[PBE] ordered In1.5Al0.5O3 (R3, no. 146), -0.8% biaxial strain in the (0001) plane: unit cell dimension a = 5.348 Å, c-axis lattice parameter = 14.36 Å, ρ_calc = 6.545 g cm⁻³, mean nearest-neighbour (NN) spacing = 2.009 Å, minimum first-shell coordination distance d_min of O = 1.926 Å, longest O–neighbour distance in the first coordination sphere = 2.301 Å
[r2SCAN] paraelectric lithium tantalate, +1.5% biaxial strain in the (0001) plane: theoretical band-gap energy = 3.68 eV [experimental value: unstrained LiTaO3 (R3c): band gap = 4.8 eV (powder, UV-vis diffuse reflectance)]
[PBEsol] Ba6AgIn (P-6m2), at 1.5 GPa (remark: doubtful): c-axis lattice parameter = 5.802 Å, mean nearest-neighbour (NN) spacing = 3.586 Å, minimum first-shell coordination distance d_min of In = 3.580 Å
[PBE] CrNbSi (P-62m, no. 189): atomic volume = 14.1 Å³ per atom
[PBE] GeS4Sb2 (I-4m2, no. 119): atomic volume = 23.5 Å³ per atom
[PET-OMAD-S (machine-learned potential)] In4GaAl2P7 (R3m), at 0.5 GPa: atomic volume = 23.0 Å³ per atom
[PBEsol] Ca3HfO9Ti2 (P-3m1, no. 164): E_form = -3.26 eV per atom
[PBE] GeSi2N4 (Cc), -1% biaxial strain in the (001) plane: strain energy per atom = 3.353 meV per atom, average of the two in-plane principal stresses (tension taken as positive) = -5.075 GPa
[SevenNet-0 (machine-learned potential)] In6NP5 (C222, no. 21) (remark: without LO-TO splitting): top zone-centre optical mode = 374 cm-1
[PBE] TaAs (P63/mmc): electronic density of states near the Fermi level (within about 0.2 eV) = 0.311 states/eV per atom, energy difference ΔE with respect to the I41md phase = 81.78 meV per atom
[PBE] CrNbS4 (P-6m2, no. 187), +1% biaxial strain in the (0001) plane, other dimensions held (remark: doubtful): electronic density of states near the Fermi level (within about 0.2 eV) = 0.518 states/eV per atom
[rSCAN] ordered Sn0.25Si0.25Ge0.5 (P3m1, no. 156), -2% biaxial strain in the (0001) plane: electronic density of states near the Fermi level (within about 0.2 eV) = 0.072 states/eV per atom
[SCAN] alpha-germanium telluride (R3m, no. 160): atomic volume = 26.6 Å³ per atom [experimental value: GeTe (Fm-3m): volume = 27.16 Å³/atom (diffraction)]
[LDA] NbO6Rb2V (Fm-3m, no. 225) (remark: doubtful): average electron effective mass = 0.35 m_e
[PET-OMat-S (machine-learned potential)] MoN8Nb7 (Pmm2, no. 25), +0.8% biaxial strain in the (010) plane: strain energy per atom = 2.677 meV per atom, average of the two in-plane principal stresses (tension taken as positive) = 5.011 GPa
[r2SCAN] AlGaInP3 (Cm, no. 8), -1.6% biaxial strain in the (100) plane: atomic volume = 21.5 Å³ per atom
[PW91] HfPtSi2 (Pmn2_1, no. 31): electronic density of states near the Fermi level (within about 0.2 eV) = 0.300 states/eV per atom
[LDA] WMoTe4, sheet: theoretical E_g^dir = 1.205 eV
[PBEsol] AlAs3In2 (Imm2, no. 44), on the lattice of In2GaAs3: theoretical E_g^dir = 0.275 eV
[PBEsol] GeSiZr (C2/c, no. 15): atomic volume = 16.9 Å³ per atom
[PBEsol] Ga2S3 (gallium(III) sulfide) (R-3c, no. 167): ρ_calc = 4.309 g cm⁻³, mean nearest-neighbour (NN) spacing = 2.402 Å, unit cell dimension a = 6.152 Å, c-axis lattice parameter = 16.63 Å, ⟨d⟩ from the Ga site to its 6 NNs = 2.463 Å [experimental value: Ga2S3 (α): density = 3.65 g/cm³]
[PBE] Co3Fe (C2/m, no. 12): atomic volume = 11.1 Å³ per atom
[PBE] GeSi4Sn2 (R3m, no. 160), +1% biaxial strain in the (0001) plane: electronic density of states near the Fermi level (within about 0.4 eV) = 0.132 states/eV per atom, strain energy per atom = 1.983 meV per atom, average of the two in-plane principal stresses (tension taken as positive) = 1.336 GPa
[PET-OMat-S (machine-learned potential)] Ga2Al2Sb3As (Fmm2) (remark: without LO-TO splitting): top zone-centre optical mode = 327 cm-1